DFT results

Al6PtGd2Si4 (space group R-3m)
functional: r2SCAN meta-GGA
volume: 19.6 Å³ per atom
observed: volume = 19.64 Å³/atom (293 K, diffraction)

Ta2Mg3B10 (space group P6/mmm)
functional: DFT (PBE)
magnetic moment per atom: 0.00 μ_B/atom

Eu4O3Br2 (space group P-3m1)
functional: DFT (PBE)
volume: 22.3 Å³ per atom

K2LiFe3Se4 (space group Cm)
functional: r2SCAN meta-GGA
calculated energy band gap: 0.17 eV

BiBO3 (space group R3m)
functional: r2SCAN meta-GGA
volume: 12.3 Å³ per atom
observed: BiBO3 (P21/c): volume = 13.07 Å³/atom (diffraction)

CuAu-I-type NiMn
functional: DFT (PBE)
highest magnetic moment on any atom: 3.08 Bohr magnetons
saturation magnetic polarisation Js: 0.00 T
magnitude of the spin polarization at the Fermi level: 0.0 %
magnetic energy difference ΔE = E_other − EFM (lowest-energy other order): -283 meV per magnetic atom

LaNi2Al2 (space group I4/mmm)
functional: r2SCAN meta-GGA
magnetic moment per atom: 0.00 μ_B/atom

BeRu4V2As (space group P4/mmm)
functional: r2SCAN meta-GGA
highest magnetic moment on any atom: 0.94 Bohr magnetons
saturation magnetic polarisation Js: 0.00 T
magnitude of the spin polarization at the Fermi level: 0.0 %
magnetic energy difference ΔE = E_other − EFM (lowest-energy other order): -4 meV per magnetic atom

Pb7MgPr (space group F-43m)
functional: r2SCAN+rVV10
formation energy: -0.05 eV/atom

KEuTiO4 (space group P4/nmm)
functional: r2SCAN meta-GGA
formation energy: -3.01 eV/atom

RuZr5Sb3 (space group P63/mcm)
functional: r2SCAN+rVV10
volume: 21.1 Å³ per atom

NiSe2 (space group P-3m1)
functional: r2SCAN+rVV10
magnetic moment per atom: 0.00 μ_B/atom

InIrF6 (space group Fm-3m)
functional: HSE06 hybrid DFT
calculated smallest valence-to-conduction band separation at the same k-point: 2.80 eV

UNS (space group P4/nmm)
functional: r2SCAN meta-GGA
D_calc: 9.92 g cm⁻³
energy above the lowest-energy combination of other phases: -39 meV per atom
cohesive energy (E_coh): 6.13 eV/atom
electronic DOS g(EF): 0.65 per eV per atom

AlNi4Si (space group P-6m2)
functional: r2SCAN meta-GGA
formation energy: -0.47 eV/atom

WNa2K2O5 (space group C2/m)
functional: r2SCAN+rVV10
magnetic moment per atom: 0.00 μ_B/atom